{"compound": "trigonal Be4CdTe5", "space_group": "P3m1", "method": "SevenNet-0 (machine-learned potential)", "volume [Å³/atom]": 25.0}
{"compound": "monoclinic Hf2Ta2C3", "space_group": "C2/m", "method": "r2SCAN meta-GGA", "volume [Å³/atom]": 13.3}
{"compound": "rhombohedral PbLaPSe", "space_group": "R3m", "method": "MACE-MPA-0+D3(BJ) (machine-learned potential)", "volume [Å³/atom]": 28.1}
{"compound": "trigonal LiYbAg2P2", "space_group": "P-3m1", "method": "r2SCAN meta-GGA", "volume [Å³/atom]": 17.4}
{"compound": "CuAl2O4", "space_group": "Fd-3m", "method": "DFT (PBEsol)", "volume [Å³/atom]": 9.4, "experimental value": "volume = 9.33 Å³/atom (diffraction)"}
{"compound": "TiZrSnS6", "space_group": "R3", "method": "r2SCAN+rVV10", "volume [Å³/atom]": 21.9}
{"compound": "CaZnSeTe", "space_group": "R3m", "method": "WC", "volume [Å³/atom]": 30.6}
{"compound": "cubic Ga4P3N", "space_group": "Pm-3m", "method": "DFT-LDA", "volume [Å³/atom]": 14.8}
{"compound": "Cs2RbTl3I6", "space_group": "C2/m", "system": "-3.6% biaxial strain in the (001) plane", "method": "DFT (PBEsol)", "volume [Å³/atom]": 45.6}
{"compound": "trigonal CaMnF6", "space_group": "P312", "method": "WC", "volume [Å³/atom]": 13.7}
{"compound": "orthorhombic Ti3V2Mn3", "space_group": "Immm", "method": "r2SCAN meta-GGA", "volume [Å³/atom]": 13.2}
{"compound": "cubic Ti3Ge", "space_group": "Pm-3n", "method": "mBEEF", "volume [Å³/atom]": 15.7}
{"compound": "VWB4", "space_group": "Pmmm", "system": "-1% uniaxial strain along [100]", "method": "r2SCAN+SOC", "volume [Å³/atom]": 8.2}
{"compound": "CoRu2Sb", "space_group": "Fm-3m", "system": "+2% biaxial strain in the (111) plane", "method": "r2SCAN+rVV10", "volume [Å³/atom]": 14.7}
{"compound": "V3MnSe8", "space_group": "R-3m", "method": "r2SCAN+rVV10", "remark": "not the ground state", "volume [Å³/atom]": 21.3}
{"compound": "SnGeSi6", "space_group": "C2", "system": "I-4 order", "method": "r2SCAN meta-GGA", "volume [Å³/atom]": 22.0}